| crystal | space group | case | functional | result | measured |
|---|---|---|---|---|---|
| Ti₂SnO₆ | C2/m | - | HSE06 hybrid DFT | calculated minimum direct band gap 4.21 eV; calculated electronic band gap Eg with SOC included 4.02 eV; calculated density 5.03 g/cm^3; E_hull (compound itself excluded from the hull) 83 meV atom⁻¹ | - |
| Ag₂SnSe₂S | Cmc2₁ | - | HSE06+D3 | calculated minimum direct band gap 0.97 eV; calculated electronic band gap Eg with SOC included 0.90 eV; calculated density 5.70 g/cm^3; E_hull (compound itself excluded from the hull) 49 meV atom⁻¹ | - |
| InSb₃Se₆ | P2₁/m | - | HSE06 hybrid DFT | calculated minimum direct band gap 0.67 eV; calculated electronic band gap Eg with SOC included 0.63 eV | - |
| AgZnInTe₃ | Cm | - | HSE06+D3 | calculated minimum direct band gap 1.14 eV; calculated electronic band gap Eg with SOC included 0.98 eV; calculated density 6.06 g/cm^3; E_hull (compound itself excluded from the hull) 14 meV atom⁻¹ | - |
| Sr₂SiO₄ | Pnma | - | HSE06 hybrid DFT | calculated minimum direct band gap 5.30 eV; calculated electronic band gap Eg with SOC included 5.21 eV; calculated density 3.95 g/cm^3; E_hull (compound itself excluded from the hull) 25 meV atom⁻¹ | density = 4.506 g/cm³ (orthorhombic) |
| Na3SF | Pnma | - | HSE06 hybrid DFT | calculated minimum direct band gap 3.78 eV | - |
| BaGeTeO₆ | P312 | - | r2SCAN meta-GGA | calculated minimum direct band gap 4.09 eV | - |
| Cu₄TiTe₄ | R3m | - | HSE06 hybrid DFT | calculated minimum direct band gap 0.49 eV; calculated electronic band gap Eg with SOC included 0.19 eV | - |
| SnTe | F-43m | no spin | HSEsol | calculated minimum direct band gap 1.05 eV; calculated density 4.58 g/cm^3 | SnTe (Fm-3m): band gap = 0.18 eV; SnTe (rock salt, Fm-3m): density = 6410 kg/m³ (300 K) |
| Tl₂SnAs₂O₆ | R3̄m | - | HSE06 hybrid DFT | calculated minimum direct band gap 3.44 eV | - |
| GeSb₄Se₇ | P3̄m1 | - | HSE06+D3 | calculated minimum direct band gap 0.11 eV; calculated electronic band gap Eg with SOC included 0.00 eV; calculated density 6.23 g/cm^3; E_hull (compound itself excluded from the hull) 25 meV atom⁻¹ | - |
| Sb₂Te₂S | R3̄m | - | HSE06 hybrid DFT | calculated minimum direct band gap 0.46 eV | - |
| KBiF₆ | P4₂/mcm | - | r2SCAN+rVV10 | calculated minimum direct band gap 3.82 eV | - |
| AgC₄N₃ | Ima2 | - | HSE06+D3 | calculated minimum direct band gap 4.89 eV; calculated electronic band gap Eg with SOC included 4.83 eV; calculated density 2.66 g/cm^3; E_hull (compound itself excluded from the hull) 572 meV atom⁻¹ | - |
| Sr₂Sc₂O₅ | C2/m | - | HSE06 hybrid DFT | calculated minimum direct band gap 5.13 eV | - |
| SbB₃O₆ | C2 | - | HSE06 hybrid DFT | calculated minimum direct band gap 5.79 eV; calculated electronic band gap Eg with SOC included 5.37 eV; calculated density 3.66 g/cm^3; E_hull (compound itself excluded from the hull) -25 meV atom⁻¹ | - |
| CaCdO₂ | R3̄m | - | HSE06 hybrid DFT | calculated minimum direct band gap 3.92 eV | Cd0.5Ca0.5O (alloy, Fm-3m): optical gap = 2.83 eV |
| Cs2LiScCl6 | Fm-3m | - | HSE06 hybrid DFT | calculated minimum direct band gap 5.38 eV | - |
| BaLaCuS₃ | Cmcm | - | r2SCAN meta-GGA | calculated minimum direct band gap 1.75 eV | - |
| PbZrO4 | Cmmm | - | HSE06 hybrid DFT | calculated minimum direct band gap 2.52 eV | - |
| K₂GeBr₄Cl₂ | I4/mmm | - | HSE06 hybrid DFT | calculated minimum direct band gap 1.83 eV; calculated electronic band gap Eg with SOC included 1.78 eV | - |
| AgZn₂AlTe₄ | I4̄2m | - | HSE06+D3 | calculated minimum direct band gap 2.21 eV; calculated electronic band gap Eg with SOC included 1.95 eV; calculated density 5.68 g/cm^3; E_hull (compound itself excluded from the hull) 5 meV atom⁻¹ | - |
| BeCdGe₂P₄ | I4̄ | - | HSE06 hybrid DFT | calculated minimum direct band gap 2.01 eV; calculated electronic band gap Eg with SOC included 1.68 eV | - |
| Ga(IO3)3 | P63 | - | HSE06 hybrid DFT | calculated minimum direct band gap 4.93 eV | band gap = 3.94 eV (powder, optical measurement) |